triclinic Co2Mg2O5Zn (space group P1, #1) / PBE+U / maximum local spin moment: 2.680 Bohr magnetons
triclinic CuLi2O8W2 (space group P-1, #2) / DFT (r2SCAN) / maximum local spin moment: 0.668 Bohr magnetons [observed: ordered moment 0.65 μB (for Cu, 1.5 K, neutron powder diffraction)]
Na4Li2Co3O6 (space group C2/c) / PBE+U / maximum local spin moment: 2.610 Bohr magnetons
monoclinic CdCoF6Li (space group C2/c, #15) / PBE+U / maximum local spin moment: 3.270 Bohr magnetons
Y4AgNiO8 (space group Cmmm) / DFT (r2SCAN) / maximum local spin moment: 1.330 Bohr magnetons
Cd2Mn3O8 (space group C2/m), +3% biaxial strain in the (010) plane, other dimensions held / PBEsol+U / maximum local spin moment: 3.013 Bohr magnetons
La2TiFeO6 (space group P4/mmm) / SCAN (remark: doubtful) / maximum local spin moment: 3.582 Bohr magnetons
orthorhombic Cu4GdMnPb (space group Pnma, #62) / PBE+U / maximum local spin moment: 6.970 Bohr magnetons
Cr3SnO8 (space group C2/m) / HSE03 / maximum local spin moment: 2.217 Bohr magnetons
Tl5MnF9 (space group Pmc21) / PBE+U / maximum local spin moment: 3.000 Bohr magnetons
orthorhombic AlBi2FeO6 (space group Pmm2, #25), +1% isotropic strain within the (001) plane / r2SCAN+rVV10 (remark: not the ground state) / maximum local spin moment: 4.057 Bohr magnetons
tetragonal BaCaMn2O6 (space group P4/mmm, #123), +1.5% isotropic strain within the (001) plane / PW91 (remark: not the ground state) / maximum local spin moment: 2.643 Bohr magnetons